Simulation summary

TlMnF6 (R-3) was studied in r2SCAN (remark: without LO-TO splitting), where its top optical phonon equals 536 cm⁻¹.
Within PET-MAD-S 1.6 (machine-learned potential), GeSi4C5 (P3m1) (remark: without LO-TO splitting) is found to have a top optical phonon of 911 cm⁻¹.
TaCr2B4 (No. 71) was studied in MACE-MPA-0 (machine-learned potential) (remark: without LO-TO splitting), where its top optical phonon equals 788 cm⁻¹.
C36H30Te6 (No. 2) was studied in rVV10 (remark: without LO-TO splitting), where its top optical phonon equals 3120 cm⁻¹.
CdBe2HgSe4 (No. 121) was studied in PET-OMat-S (machine-learned potential) (remark: without LO-TO splitting), where its top optical phonon equals 474 cm⁻¹.
Within MACE-MPA-0 (machine-learned potential), Zn2GaBiO6 (No. 146) (remark: without LO-TO splitting) is found to have a top optical phonon of 575 cm⁻¹.
Within MACE-MPA-0+D3(BJ) (machine-learned potential), LiReO4 (No. 110) (remark: without LO-TO splitting) is found to have a top optical phonon of 996 cm⁻¹.
Within PET-MAD-S 1.6 (machine-learned potential), Zn5SnSe4Te2 (Pmm2) (remark: without LO-TO splitting) is found to have a top optical phonon of 165 cm⁻¹.
Within SevenNet-l3i5 (machine-learned potential), LaIrInGa4 (No. 123) (remark: without LO-TO splitting) is found to have a top optical phonon of 201 cm⁻¹.
Within LDA, Ti3Te4 (No. 176) (remark: without LO-TO splitting) is found to have a top optical phonon of 290 cm⁻¹.
Within PET-OMat-S (machine-learned potential), ordered Cs1.5Na0.5S (No. 115) (remark: without LO-TO splitting) is found to have a top optical phonon of 168 cm⁻¹.
LiNiC2O6 (R-3) was studied in PBEsol (remark: without LO-TO splitting), where its top optical phonon equals 1376 cm⁻¹.
CO2 (No. 60) (pressure: 8 GPa) was studied in vdW-DF3-opt2 (remark: without LO-TO splitting), where its top optical phonon equals 2379 cm⁻¹. Experiment gives CO2 (alpha-CO2 (cubic), Pa-3) a highest zone-centre phonon of 2344 cm⁻¹ (film, 65 K, infrared transmission spectroscopy).
Within PET-OMat-S (machine-learned potential), Ti4CrC2N3 (R3m) (remark: without LO-TO splitting) is found to have a top optical phonon of 681 cm⁻¹.
Within PET-OMat-S (machine-learned potential), TiNb2Pb (No. 131) (remark: without LO-TO splitting) is found to have a top optical phonon of 273 cm⁻¹.
C24H22N2O4 (P-1) (at 1.5 GPa) was studied in HSE06+D3(BJ) (remark: without LO-TO splitting), where its top optical phonon equals 3291 cm⁻¹.
Sc5HfN6 (No. 12) was studied in PET-OMAD-S (machine-learned potential) (remark: without LO-TO splitting), where its top optical phonon equals 640 cm⁻¹.
SrNi3B (No. 74) was studied in PBEsol (remark: without LO-TO splitting), where its top optical phonon equals 615 cm⁻¹.
Within SevenNet-0 (machine-learned potential), SrNi2Sn2 (I4/mmm) (remark: without LO-TO splitting) is found to have a top optical phonon of 185 cm⁻¹.
Within SevenNet-l3i5+D3(BJ) (machine-learned potential), C4H9Cl2F3O3PTeSb (P21/c) (remark: without LO-TO splitting) is found to have a top optical phonon of 3076 cm⁻¹.
Within r2SCAN, RePd2Co (No. 139) (remark: without LO-TO splitting) is found to have a top optical phonon of 275 cm⁻¹.
Within PET-OMAD-S (machine-learned potential), HfZr2Ag3 (No. 139) (remark: without LO-TO splitting) is found to have a top optical phonon of 197 cm⁻¹.
Within PBEsol, UFe3B2 (No. 191) (remark: without LO-TO splitting) is found to have a top optical phonon of 704 cm⁻¹.
NaCdF3 (No. 221) was studied in PBEsol (remark: without LO-TO splitting), where its top optical phonon equals 462 cm⁻¹.
CdBe7S5Se3 (No. 156) was studied in SevenNet-0 (machine-learned potential) (remark: without LO-TO splitting), where its top optical phonon equals 603 cm⁻¹.
ScZr5 (No. 8) was studied in SevenNet-0 (machine-learned potential) (remark: without LO-TO splitting), where its top optical phonon equals 159 cm⁻¹.
Within r2SCAN, SrMnNiAs2 (No. 119) (remark: without LO-TO splitting) is found to have a top optical phonon of 262 cm⁻¹.
NaNi2Ga (No. 194) was studied in HISS (remark: without LO-TO splitting), where its top optical phonon equals 278 cm⁻¹.
dhcp Al (P63/mmc) was studied in r2SCAN (remark: without LO-TO splitting), where its top optical phonon equals 344 cm⁻¹.
Within SG4, MgScBi (No. 129) (remark: without LO-TO splitting) is found to have a top optical phonon of 251 cm⁻¹.
InGa2Al2P5 (No. 119) was studied in PET-OMat-S (machine-learned potential) (remark: without LO-TO splitting), where its top optical phonon equals 443 cm⁻¹.
Within PBEsol, AlBN2 (P3m1) (-0.75% biaxial strain in the (0001) plane) (remark: without LO-TO splitting) is found to have a top optical phonon of 1020 cm⁻¹.